DFT results

F6Li2Te (space group P-31c, no. 163) by r2SCAN+D3(BJ) (remark: doubtful: it includes the strain energy of another functional's geometry) → formation energy per atom -2.58 eV/atom
B4Cr2InTa (space group Pmmm, no. 47) by optB86b-vdW → mean density of states in a window of roughly ±0.2 eV centred on EF 0.491 states/eV per atom
Al2GaN4Sc (space group C2/m, no. 12) by SevenNet-0 (machine-learned potential) → volume 9.5 Å³ per atom
InGa2Sb3As6 (space group P3m1), on the lattice of InGa2Al3As6 by AM05 → mean density of states in a window of roughly ±0.4 eV centred on EF 0.394 states/eV per atom
Cd2Nb2O7 (space group C2/m, no. 12) by MACE-MPA-0 (machine-learned potential) → bulk modulus K 71 GPa
GeSi13 (space group Cm, no. 8), -1.6% uniaxial strain along [010] by r2SCAN → volume 20.1 Å³ per atom
Pb5SO8 (space group P21/c), -2% biaxial strain in the (001) plane by GW (G0W0@PBE) → calculated band gap Eg 3.07 eV
AuKPSe3 (space group C2/m, no. 12), -1.2% uniaxial strain along [100] by ωB97X → calculated band gap Eg 6.55 eV [experiment: unstrained AuKPSe3 (C2/m): band gap = 1.93 eV (powder, 295 K, diffuse reflectance absorption edge)]
AsITe (space group P21/m, no. 11), +1.2% biaxial strain in the (100) plane by HLE16 → CBM effective mass 0.46 m_0
As3GaPSb3 (space group Cm, no. 8) by PET-OMAD-S (machine-learned potential) → formation energy per atom 0.09 eV/atom
LaGa2 (space group P6/mmm), -2% uniaxial strain along [1-100] by PET-OMat-S (machine-learned potential) (remark: without LO-TO splitting) → top zone-centre optical mode 244 1/cm
NiNb2Se6 (space group C2/m) by r2SCAN+rVV10 → volume 21.8 Å³ per atom
BInLi2S4 (space group I-4, no. 82) by PBEsol → volume 18.6 Å³ per atom
Ti2VSSe5 (space group P3m1), +1.5% shear strain between [11-20] and [1-100] by r2SCAN+D3(BJ) → calculated band gap Eg 0.00 eV
MoNi2Ru3 (space group Amm2, no. 38) by HISS → calculated band gap Eg 0.00 eV
As4BiGaIn4 (space group R3m, no. 160) by PET-OMAD-S (machine-learned potential) → volume 28.9 Å³ per atom
C3Mo2Zr2 (space group R-3m, no. 166) by HISS → mean density of states in a window of roughly ±0.2 eV centred on EF 0.390 states/eV per atom
Fe7Co2Al3 (space group Immm), Immm order with 67% unlike pairs by r2SCAN (remark: doubtful: it includes the strain energy of another functional's geometry) → formation energy per atom -0.14 eV/atom
CaFeO6Sb2 (space group R3, no. 146), on the lattice of CaFeBi2O6 by HSE06 → magnetic moment per atom 0.40 μ_B/atom
AgAl4Co3 (space group P4/mmm, no. 123), at 1.5 GPa by LDA → calculated band gap Eg 0.00 eV
Ge2S3Sn2Te (space group Cm, no. 8) by HSE06 → calculated minimum direct energy gap 0.431 eV
Ge2Hf2Ta (space group P4/mbm, no. 127) by BEEF-vdW → calculated band gap Eg 0.00 eV
C10H6B2F4N4 (space group C2/m, no. 12), at 6 GPa by rVV10 (remark: without LO-TO splitting) → top zone-centre optical mode 3445 1/cm
Al3InP4S12Se4 (space group P1, no. 1), on the lattice of Al3GaP4S12Se4 by HSE06 → calculated band gap Eg 3.04 eV
B4Co2Mn (space group Immm, no. 71), spins up-down-up-down by HSE06 → maximum local spin moment 2.828 μ_B
CoGeTi (space group P-62m, no. 189), +1.6% uniaxial strain along [0001] by r2SCAN → magnetic moment per atom 0.14 μ_B/atom
BFe2Ni (space group Pnma, no. 62), +3% shear strain between [001] and [100] by PBEsol → magnetic moment per atom 0.96 μ_B/atom
AuC2Fe4Ge (space group P-6m2, no. 187) by PBEsol → bulk modulus K 214 GPa
NaCl-type BaO, +4.5% shear strain between [001] and [110] by r2SCAN → total energy per atom referenced to zero strain 4.657 meV atom⁻¹, τ 1.555 GPa
SrSbAsO6 (space group P312) by LDA (VWN) → calculated band gap Eg 3.13 eV
Al2AsGa2N3 (space group P3m1, no. 156) by vdW-DF-cx (remark: doubtful: it includes the strain energy of another functional's geometry) → formation energy per atom -0.67 eV/atom
chalcopyrite MgSiN2 (space group I-42d), +1.2% biaxial strain in the (001) plane by LAK → directionally averaged hole effective mass (harmonic mean) 1.513 m_0, total energy per atom referenced to zero strain 1.892 meV atom⁻¹, mean in-plane stress σ∥ (positive = tensile) 2.373 GPa